Q: What does DFT (LDA) give for Sc₄Co₇Ge₆ in Im3̄m, #229 (uniaxially strained by +1.6% along [111], zero transverse strain)?
A: The calculated E_gap is 0.0 eV.

Q: What does rev-vdW-DF2 give for MnMoAs2Cl2 in Cm (+1.6% biaxial strain in the (001) plane)?
A: The mean density of states in a window of roughly ±0.2 eV centred on E_F is 0.536 states/eV per atom, the spin polarization near the Fermi level is -10.72 %, the maximum atom-resolved spin moment is 2.412 Bohr magnetons, the energy relative to the unstrained structure is 3.045 meV per atom and the avg. in-plane stress (+ = tension) is 1.571 GPa.

When unstrained CuO (C2/c) is measured, the volume is 10.13 Å³/atom (diffraction).
Q: What does DFT-PBE give for CuO in P4₂/mmc, #131 ((001) plane strained biaxially by -0.8%)?
A: The average volume per atom is 11 Å^3/atom.

Task: estimate the DFT-PBE result for W₃MoO₁₂ in P4, #75 ((001) plane strained biaxially by -1.5%).
Answer: a-axis lattice constant 5.212 Å, mass density 6.266 g/cm3, mean distance to the closest neighbouring atom 1.819 Å, smallest first-neighbour distance of molybdenum 1.719 Å and d_max from Mo to its first coordination shell 1.901 Å

Q: What does DFT-PBE give for double perovskite La₂CrFeO₆ in R3̄, #148 (-1% [0001] uniaxial strain) (remark: not the ground state)?
A: The average volume per atom is 12 Å^3/atom.

Task: estimate the BLYP result for CaZrP2 in R-3m.
Answer: average volume per atom 22 Å^3/atom

Task: estimate the rev-vdW-DF2 result for Ti₂S₃Se in P3m1, #156 (ε_biax = +1.5% in the (0001) plane, all other strains zero) (remark: doubtful).
Answer: mean density of states in a window of roughly ±0.2 eV centred on E_F 0.185 states/eV per atom

Task: estimate the DFT-PBEsol result for Ni4GeSi3 in Pm (remark: doubtful: it includes the strain energy of another functional's geometry).
Answer: formation energy per atom -0.5 eV per atom

Q: What does PBE+D3(BJ) give for W₂S₃Se in P3m1, #156 (ε_biax = +1% in the (0001) plane, all other strains zero) (remark: doubtful)?
A: The mean electronic dielectric constant ε_∞ is 12.10 and the directionally averaged long-wavelength refractive index is 3.478.

Experimentally, HgS (F-43m) has an optical gap of 0.54 eV (film, absorption edge from transmission and reflection).
Q: What does DFT (LDA) give for HgS in F4̄3m, #216 (in the HgSe lattice)?
A: The calculated E_gap is 0.0 eV.

Task: estimate the DFT-PBEsol result for a 2D slab of ReWS₂Se₂ (remark: doubtful).
Answer: work function φ 4.6 eV

Q: What does PBE+U give for MgGd4Ga12 in Im-3m?
A: The a-axis lattice constant is 8.824 Å.